First-principles data

Task: estimate the DFT-PBE result for Al4P2AsSb (space group P-42m) (uniaxial [110] strain of -1.2%).
Answer: strain energy per atom 1.166 meV per atom and uniaxial stress (+ tensile, − compressive) -1.292 GPa

Task: estimate the PBE+U result for SrCaMn4O8 (space group Immm).
Answer: average volume per atom 14 Å³ per atom

Task: estimate the MS2 result for Cu2TeSe (space group P-6m2) (-3% biaxial strain in the (0001) plane).
Answer: computed bandgap energy 0.0 eV

Q: What does GLLB-SC give for Sn2PbSeTe2 (space group P21/m) (remark: doubtful)?
A: The conduction-band effective mass is 0.14 m0.

Task: estimate the PBEsol+D3(BJ) result for NaAs (space group P4/mmm).
Answer: average volume per atom 18 Å³ per atom

Q: What does PBE+D3(BJ) give for RbOH (space group P21/m)?
A: The average volume per atom is 17 Å³ per atom.

Task: estimate the DFT-PBE result for La2CoAlO6 (space group P4/mmm) (+1% biaxial strain in the (100) plane) (remark: doubtful).
Answer: density of states within about 0.2 eV of the Fermi energy 0.216 states/eV per atom

Q: What does PET-OMat-S (machine-learned potential) give for Cu2AlSe2 (space group I4/mmm) (same cell size and shape as Cu2TlSe2)?
A: The wavenumber of the lowest-lying optical phonon at the Brillouin zone centre (negative if imaginary) is -102.0 1/cm.

Task: estimate the GFN1-xTB (tight binding) result for SiGe (space group P63/mmc) (uniaxial [11-20] strain of +1.2%).
Answer: average volume per atom 23 Å³ per atom

Q: What does DFT-PBE give for WZr4C5 (space group R-3m) (same cell size and shape as WTi4C5)?
A: The computed bandgap energy is 0.0 eV.

Task: estimate the WC result for a 2D sheet of gallium monosulfide (biaxial strain ε∥ = +2.4%).
Answer: valence band maximum below the vacuum level 6.1 eV

Q: What does DFT-PBE give for MoSn3S8 (space group R-3m) (biaxial ε∥ = +1.2%, (0001) plane)?
A: The average volume per atom is 24 Å³ per atom.

Task: estimate the DFT-PBE result for CsCl-type PdAl (under biaxial strain of +1% in the (110) plane, other dimensions fixed).
Answer: ⟨dNN⟩ 2.673 Å, shortest Al nearest-neighbour distance 2.673 Å and longest Al–neighbour distance in the first coordination sphere 2.691 Å

Q: What does DFT-PBEsol give for ilmenite-type MgGeO3 (space group R-3) (at 1.5 GPa)?
A: The unit-cell parameter a is 4.950 Å, the unit-cell parameter c is 13.71 Å, the mass per unit volume is 4.964 g/cm^3, the ⟨dNN⟩ is 1.898 Å, the shortest Ge nearest-neighbour distance is 1.868 Å and the longest Ge–neighbour distance in the first coordination sphere is 1.956 Å.
Experimentally, MgGeO3 (ilmenite, R-3) at ambient pressure has a = 4.932, c = 13.723 Å (40 K, X-ray powder diffraction) and a density of 4.97 g/cm³.

Q: What does MACE-MPA-0 (machine-learned potential) give for NaLaRu2O6 (space group Amm2) (remark: without LO-TO splitting)?
A: The highest Γ-point phonon frequency is 609 1/cm.

Task: estimate the DFT-PBE result for B2 ScRu (space group Pm-3m) (biaxial ε∥ = +2%, (111) plane).
Answer: density of states within about 0.2 eV of the Fermi energy 0.959 states/eV per atom, mean Fermi velocity ⟨vF⟩ 4.950 10⁵ m/s, strain energy per atom 7.918 meV per atom and average in-plane normal stress (+ tensile, − compressive) 3.715 GPa